DFT results

CrFeB [No. 46] by r2SCAN -> largest sphere-integrated spin magnetic moment 1.70 μ_B, avg. spin splitting (VBM − 1 eV to VBM) 0.100 eV, average spin splitting in the lowest 1 eV of unoccupied states 0.12 eV, stabilization energy of the best altermagnetic state over the best competing magnetic state 8.2 meV per magnetic atom
MnZrSe₃ [No. 12] by r2SCAN -> largest sphere-integrated spin magnetic moment 4.37 μ_B
Hf₃ZrCo₂ [No. 42] by r2SCAN -> largest sphere-integrated spin magnetic moment 0.77 μ_B, stabilization energy of the best altermagnetic state over the best competing magnetic state -23 meV per magnetic atom
Y2MnRh3 [R-3m] by r2SCAN -> largest sphere-integrated spin magnetic moment 3.63 μ_B
NbFeGe [No. 38] by r2SCAN -> largest sphere-integrated spin magnetic moment 2.47 μ_B
Fr2U3S8 [C2/m] by r2SCAN+rVV10 -> largest sphere-integrated spin magnetic moment 1.55 μ_B
RbFeSeS [No. 12] by r2SCAN+rVV10 -> largest sphere-integrated spin magnetic moment 3.23 μ_B
Sc₃Hf₂In₃ [No. 71] by r2SCAN -> largest sphere-integrated spin magnetic moment 0.23 μ_B
Ni₃TeO₆ [No. 148] by r2SCAN+U -> largest sphere-integrated spin magnetic moment 1.70 μ_B; vs expt.: Ni3TeO6 (R3): ordered moment = 2.03 μB (for Ni, neutron powder diffraction)
Nb₂VPt [No. 131] by r2SCAN -> largest sphere-integrated spin magnetic moment 1.55 μ_B
rock-salt CeS by r2SCAN -> largest sphere-integrated spin magnetic moment 1.03 μ_B; vs expt.: ordered moment = 0.57 μB (cubic, for Ce, 4.2 K)
CuC6O4N8H4 [P-1] by r2SCAN+rVV10 -> largest sphere-integrated spin magnetic moment 0.68 μ_B
SrLa₃Cu₄O₁₀ [No. 6] by r2SCAN -> largest sphere-integrated spin magnetic moment 0.43 μ_B
Ba3CeScS6 [R-3c] by r2SCAN+rVV10 -> largest sphere-integrated spin magnetic moment 0.97 μ_B
V₂MoS₆ [No. 12] by r2SCAN+rVV10 -> largest sphere-integrated spin magnetic moment 0.58 μ_B
KPuI₄ [No. 36] by r2SCAN+U -> largest sphere-integrated spin magnetic moment 4.90 μ_B, stabilization energy of the best altermagnetic state over the best competing magnetic state -4.8 meV per magnetic atom
Cu2Cr3GeS8 [R-3m] by r2SCAN -> largest sphere-integrated spin magnetic moment 2.68 μ_B
Ce2ReC2 [Pnma] by r2SCAN -> largest sphere-integrated spin magnetic moment 0.60 μ_B, stabilization energy of the best altermagnetic state over the best competing magnetic state -16 meV per magnetic atom
K3Ac3US8 [R-3m] by r2SCAN+rVV10 -> largest sphere-integrated spin magnetic moment 1.92 μ_B
K₂PuSbS₄ [No. 10] by r2SCAN+rVV10 -> largest sphere-integrated spin magnetic moment 4.73 μ_B
MoCrB₃ [No. 63] by r2SCAN -> largest sphere-integrated spin magnetic moment 1.47 μ_B
Sc₅Al [No. 65] by r2SCAN -> largest sphere-integrated spin magnetic moment 0.42 μ_B
V₅Se₂S₂ [No. 12] by r2SCAN -> largest sphere-integrated spin magnetic moment 1.98 μ_B
Ca₆RuSb₂ [No. 189] by r2SCAN+rVV10 -> largest sphere-integrated spin magnetic moment 0.59 μ_B
CsCuIBr₆ [No. 1] by r2SCAN+rVV10 -> largest sphere-integrated spin magnetic moment 0.49 μ_B
Y₂FeSi₂ [No. 12] by r2SCAN -> largest sphere-integrated spin magnetic moment 2.40 μ_B
U₃Pd₂₀Si₆ [No. 225] by r2SCAN -> largest sphere-integrated spin magnetic moment 2.34 μ_B; vs expt.: ordered moment = 1.83 μB (for U, on the 8c site, which has the larger moment, at 6 K, by neutron diffraction, on a single crystal)
EuPdGa₃ [No. 63] by r2SCAN -> largest sphere-integrated spin magnetic moment 6.76 μ_B
PdGaRhO₆ [No. 102] by r2SCAN -> largest sphere-integrated spin magnetic moment 0.71 μ_B, stabilization energy of the best altermagnetic state over the best competing magnetic state -7.2 meV per magnetic atom
VFeGaC [P-3m1] by r2SCAN -> largest sphere-integrated spin magnetic moment 1.90 μ_B
KCuRhF6 [Imma] by r2SCAN+U -> largest sphere-integrated spin magnetic moment 0.80 μ_B, avg. spin splitting (VBM − 1 eV to VBM) 0.011 eV, average spin splitting in the lowest 1 eV of unoccupied states 0.046 eV, stabilization energy of the best altermagnetic state over the best competing magnetic state 0.2 meV per magnetic atom
fluorite UO₂ by r2SCAN+U -> largest sphere-integrated spin magnetic moment 1.70 μ_B; vs expt.: ordered moment = 1.74 μB (fluorite, for U, 5 K)